r2SCAN meta-GGA run on cubic Th3Al2Be3O12 (Ia-3d) finished: shear modulus μ = 111 GPa, Young's modulus E = 279 GPa
r2SCAN meta-GGA run on DyCuIn (P-62m) finished: shear modulus μ = 48 GPa, Young's modulus E = 121 GPa
DFT (PBEsol) run on hexagonal Ni2GeSb (P-6m2) finished: shear modulus μ = 54 GPa, Young's modulus E = 145 GPa
r2SCAN+U run on monoclinic V3AlO6F2 (C2/m) finished: shear modulus μ = 70 GPa, Young's modulus E = 181 GPa
r2SCAN meta-GGA run on antiperovskite SnCo3C finished: shear modulus μ = 104 GPa, Young's modulus E = 271 GPa
r2SCAN meta-GGA run on triclinic Al2GaSI5 (P-1) finished: shear modulus μ = 3 GPa, Young's modulus E = 7 GPa
r2SCAN meta-GGA run on tetragonal AlNi2Si3 (I-42d) finished: shear modulus μ = 89 GPa, Young's modulus E = 226 GPa
r2SCAN meta-GGA run on monoclinic ReSm6O12 (P21/c) finished: shear modulus μ = 56 GPa, Young's modulus E = 147 GPa
r2SCAN meta-GGA run on rhombohedral WTaLiO6 (R3) finished: shear modulus μ = 63 GPa, Young's modulus E = 157 GPa
r2SCAN meta-GGA run on TaMn2 (P63/mmc) finished: shear modulus μ = 115 GPa, Young's modulus E = 262 GPa
r2SCAN meta-GGA run on orthorhombic Mn2LaNTe2 (Imm2) finished: shear modulus μ = 24 GPa, Young's modulus E = 63 GPa
r2SCAN meta-GGA run on tetragonal ordered LiCu2Ge0.5Si0.5 (P4/mmm) finished: shear modulus μ = 55 GPa, Young's modulus E = 141 GPa
DFT (PBEsol) run on KCaHS (R3m) finished: shear modulus μ = 13 GPa, Young's modulus E = 32 GPa
r2SCAN meta-GGA run on orthorhombic AlTlSiO4 (Pnma) finished: shear modulus μ = 34 GPa, Young's modulus E = 86 GPa
r2SCAN meta-GGA run on tetragonal magnesium metaborate (I-4) finished: shear modulus μ = 101 GPa, Young's modulus E = 255 GPa
r2SCAN+rVV10 run on cubic GaCoMo (F-43m) finished: shear modulus μ = 100 GPa, Young's modulus E = 259 GPa
r2SCAN meta-GGA run on SrLaO2(O2) (Cm) finished: shear modulus μ = 27 GPa, Young's modulus E = 71 GPa
r2SCAN+U run on rhombohedral MoSnLi2O6 (R3) finished: shear modulus μ = 92 GPa, Young's modulus E = 224 GPa
r2SCAN meta-GGA run on tetragonal Co14FeGe (P4/mmm) finished: shear modulus μ = 78 GPa, Young's modulus E = 206 GPa
r2SCAN meta-GGA run on Li2AuTaTe4 (C2/m) finished: shear modulus μ = 15 GPa, Young's modulus E = 40 GPa
r2SCAN meta-GGA run on rhombohedral NbTi2CoS6 (R-3) finished: shear modulus μ = 54 GPa, Young's modulus E = 128 GPa
r2SCAN meta-GGA run on cubic Ga4MgTlO8 (F-43m) finished: shear modulus μ = 57 GPa, Young's modulus E = 155 GPa
r2SCAN+rVV10 run on BiWO4F (P21/c) finished: shear modulus μ = 30 GPa, Young's modulus E = 79 GPa
r2SCAN+rVV10 run on In4Se3 (Pnnm) finished: shear modulus μ = 18 GPa, Young's modulus E = 47 GPa; vs expt.: Young's modulus = 47 GPa (ultrasonic pulse-echo)